First-principles data

| compound | space group | system | measured | functional | volume [A^3/atom] |
|---|---|---|---|---|---|
| tin dioxide (SnO₂) | P3₂21 | - | SnO2 (P42/mnm): volume = 11.92 Å³/atom (diffraction) | MACE-MPA-0 (machine-learned potential) | 19 |
| magnesium silicon nitride (MgSiN₂) | P3m1 | - | - | LDA | 11 |
| BaMnSb₂ | I4/mmm | biaxially strained by -2.4% in the (100) plane | unstrained BaMnSb2 (I4/mmm): volume = 31.22 Å³/atom (diffraction) | PBEsol | 28 |
| wurtzite magnesium selenide | P6₃mc | - | - | PBEsol | 26 |
| ilmenite cadmium titanate | - | - | volume = 11.85 Å³/atom (diffraction) | LAK | 12 |
| MgHgSe2 | P3m1 | -1.5% uniaxial strain along [1-100] | - | SevenNet-l3i5 (machine-learned potential) | 29 |
| cubic SRO | - | pressurized to 5 GPa | SrRuO3 (Pnma) at ambient pressure: volume = 12.08 Å³/atom (diffraction) | PBEsol | 12 |
| Ba₃SrO₄ | Pm3̄m | under uniaxial strain of +3% in the [001] direction | - | optB88-vdW | 21 |
| LiSr3NbO6 | R-3c | - | - | PBE | 14 |
| In2GaAlN4 | P1 | P1 order with 56% unlike pairs | - | PBEsol | 13 |
| InAl₂Sb₃ | P3m1 | under uniaxial strain of +0.5% in the [11̄00] direction | - | PBE | 32 |
| ZrCr₂N₃ | P3̄m1 | - | - | PBEsol | 10 |